Simulation summary

| Formula | Symmetry | System | Method | Remark | Result | measured |
|---|---|---|---|---|---|---|
| TiWCN | Cm, #8 | - | PBEsol | - | V/N 9.9 Å³/atom | - |
| TaN | P-62m | +3% biaxial strain in the (0001) plane, other dimensions held | PBEsol | doubtful | mean density of states in a window of roughly ±0.2 eV centred on EF 0.106 states/eV per atom | - |
| Zn5S4Se | R3m | at 6 GPa | PBEsol | - | calculated band gap 1.82 eV | - |
| NbW3S8 | - | 2D sheet | r²SCAN | - | mean density of states in a window of roughly ±0.2 eV centred on EF 0.281 states/eV per atom | - |
| PbZrO3 | Amm2 | +1.6% biaxial strain in the (001) plane | HSE06@PBE | - | calculated band gap 3.66 eV | - |
| MgS | P6_3mc, #186 | - | MACE-MPA-0+D3(BJ) (machine-learned potential) | - | min. optical phonon freq. at Γ (imag. as negative) 59.67 cm-1 | - |
| LaFeSi | P4/nmm | -1% uniaxial strain along [110] | MACE-MPA-0 (machine-learned potential) | - | V/N 19.5 Å³/atom | - |
| SrMn2As2 | P-3m1, #164 | - | LAK | - | calculated smallest direct gap 1.251 eV | - |
| WZ InP | - | uniaxial strain ∥ [0001]: +3.6% | GFN1-xTB (tight binding) | - | V/N 27.2 Å³/atom | unstrained InP (F-43m): volume 25.03 Å³/atom (diffraction) |
| Cu2As2O7 | C2, #5 | (100) in-plane biaxial strain of +2%, no out-of-plane cell relaxation | SevenNet-l3i5 (machine-learned potential) | not the ground state | strain energy 5.973 meV per atom; ⟨σ∥⟩ (tension positive) 3.489 GPa | - |
| WS3 | Pm-3m | - | WC | - | mean density of states in a window of roughly ±0.2 eV centred on EF 0.633 states/eV per atom; average Fermi velocity 5.444 10⁵ m/s; VRH shear modulus G 42.83 GPa; Young's modulus (Voigt–Reuss–Hill average) 112.8 GPa; elastic stiffness constant C11 236.4 GPa; elastic stiffness constant C12 36.10 GPa | - |
| In4P2AsSb | R3m, #160 | - | PET-OMat-S (machine-learned potential) | - | V/N 29.6 Å³/atom | - |
| NbMoCN | R3m, #160 | - | PET-OMat-S (machine-learned potential) | - | V/N 10.9 Å³/atom | - |
| YNbO4 | P-4m2, #115 | P = 6 GPa | rVV10 | doubtful | CBM effective mass 0.62 m₀ | - |
| IrCoNiAl3 | P4mm, #99 | with the lattice vectors of IrPtNiAl3 | PBEsol | doubtful | Drude plasma energy ħω_p along the c axis 4.990 eV | - |
| ScCu2 | I4/mmm, #139 | - | PET-MAD-S 1.6 (machine-learned potential) | - | min. optical phonon freq. at Γ (imag. as negative) 159.0 cm-1 | - |